formula  symmetry  case  functional  remark  result  observed
Bi₂YInO₆  Pc  +2.4% biaxial strain in the (001) plane  mBJ  -  calculated direct band gap 3.966 eV  -
AlMoIrRh  Pmmm  -  PBEsol  -  softest optical mode frequency at q = 0 (negative if unstable) -35.36 1/cm  -
PbSbSe₂I  C2/m  -  HSE06  -  average of the 6 shortest interatomic distances from the Pb site 3.118 angstrom  -
B1 HfN  -  -  LDA  -  elastic stiffness c44 128.0 GPa; polycrystalline Poisson's ratio ν (Hill average) 0.259; longitudinal acoustic velocity (polycrystalline average) 6.177 km s⁻¹; transverse acoustic velocity vT in polycrystalline form 3.523 km s⁻¹; θD^el 521.7 K  C44 = 150 GPa (295 K, neutron scattering), Poisson's ratio = 0.25 (cubic), Debye temperature = 421 K (B1, calorimetric, computed per mole of metal atoms only, low-temperature specific heat)
Y₅Cu₄Ga  P4/mmm  +2.4% uniaxial strain along [001], other dimensions held  PBEsol  -  DOS within ~0.2 eV of EF 0.646 states/eV per atom; tension-positive uniaxial stress 2.952 GPa  -
Na₄HF₃  Pm3̄m  -  evGW0@PBEsol  -  calculated bandgap energy 9.39 eV  -
NbW₃Se₅Te₃  P3m1  -1.5% uniaxial strain along [0001]  r2SCAN+rVV10  -  DOS within ~0.4 eV of EF 0.237 states/eV per atom; energy relative to the unstrained structure 0.851 meV atom⁻¹; tension-positive uniaxial stress -0.836 GPa  -
Rb₂CaCl₂I₂  I4/mmm  -  rSCAN  -  E_form -2.22 eV per atom  -
Sc₂InN  R3̄m  -1% uniaxial strain along [0001]  PBEsol  -  average volume per atom 16.6 Å3/atom  -
Co₃PO₈  R3̄m  at 20 GPa  PBEsol  -  net magnetization 0.17 μ_B/atom  -
Nb₄CoNi₃Si₄  Pm  -  PBEsol  -  DOS within ~0.4 eV of EF 0.610 states/eV per atom  -
Cu₃Se₂  R32  +1.2% biaxial strain in the (0001) plane  HSE06  -  DOS within ~0.2 eV of EF 0.590 states/eV per atom  -
CaV₂O₆  P4/mmm  -  SCAN  -  calculated bandgap energy 0.25 eV  -
zincblende HgSe  F4̄3m  -  Stillinger-Weber (force field)  -  longitudinal acoustic velocity (polycrystalline average) 3.050 km s⁻¹; transverse acoustic velocity vT in polycrystalline form 1.510 km s⁻¹; θD^el 165.9 K  Debye temperature = 152 K (zinc blende, from elastic constants)
Cd₆S₂SeTe₃  P3m1  -2.4% biaxial strain in the (10-10) plane  PBEsol  -  energy relative to the unstrained structure 7.715 meV atom⁻¹; mean biaxial stress (tension positive) -1.661 GPa  -
HgAsP  R3m  -  SevenNet-0 (machine-learned potential)  doubtful: it relaxed to a cell whose proportions differ from the given one's by over 8%  elastic stiffness c11 46.81 GPa; elastic stiffness c12 25.94 GPa; elastic stiffness c13 5.95 GPa; elastic stiffness c33 11.51 GPa; elastic stiffness c44 -0.61 GPa  -
ordered Mg₀.₅Cd₀.₅Se  Amm2  +1% biaxial strain in the (100) plane, other dimensions held  DD-r2SCANH  -  calculated bandgap energy 2.86 eV  -
CaSbAsO₆  P3̄1m  -  r2SCAN  -  calculated direct band gap 3.630 eV  -
ordered Rh₅Si₀.₅Ge₂.₅  Pm  -  HSE06  -  E_form -0.72 eV per atom  -
TiHgS₂  R3̄m  -  PET-OMAD-S (machine-learned potential)  -  elastic stiffness c44 3.72 GPa; polycrystalline Poisson's ratio ν (Hill average) 0.336  -
Fr₂AsOF₅  I4mm  -  r2SCAN+D4  -  electron band mass 0.66 m_0  -
D024 HfPd₃  P6₃/mmc  -  MACE-MPA-0 (machine-learned potential)  -  softest optical mode frequency at q = 0 (negative if unstable) 65.98 1/cm  -
CoCu15  P-6m2  -  r2SCAN  -  DOS within ~0.4 eV of EF 0.425 states/eV per atom; spin polarisation near the Fermi level -24.03 %; maximum site-projected spin moment 1.922 μB  -
MnFe₃Al₂  P3̄m1  -  PBEsol  doubtful  average volume per atom 11.1 Å3/atom  -
Hf₂FeN  P6₃/mmc  -  r2SCAN  doubtful  average volume per atom 14.5 Å3/atom  -
RhSn2  Pnma  -  LDA  doubtful: it includes the strain energy of another functional's geometry  E_form -0.28 eV per atom  -
TaRhAl5  P4/mmm  -  PET-OMAD-S (machine-learned potential)  -  bulk modulus B 128 GPa  -
La2Pd2Cd  P4/mbm  -  AM05  doubtful  DOS within ~0.2 eV of EF 0.744 states/eV per atom  -
C₁₄H₄S₁₂  P1̄  +3% uniaxial strain along [010]  rVV10  -  electron band mass 2.58 m_0  -
CoPt₂Ni₉  P3̄m1  +1% biaxial strain in the (0001) plane, other dimensions held  r2SCAN  -  DOS within ~0.4 eV of EF 0.905 states/eV per atom; spin polarisation near the Fermi level -65.97 %; maximum site-projected spin moment 2.022 μB; energy relative to the unstrained structure 3.567 meV atom⁻¹; mean biaxial stress (tension positive) 4.917 GPa  -
Sn₃Se₂Te  P3̄m1  started as P-3m1  RPA@r2SCAN  -  E_form -0.36 eV per atom  -
TiWCo₅NiAl₄  Pmmm  -  PBEsol  -  calculated bandgap energy 0.00 eV  -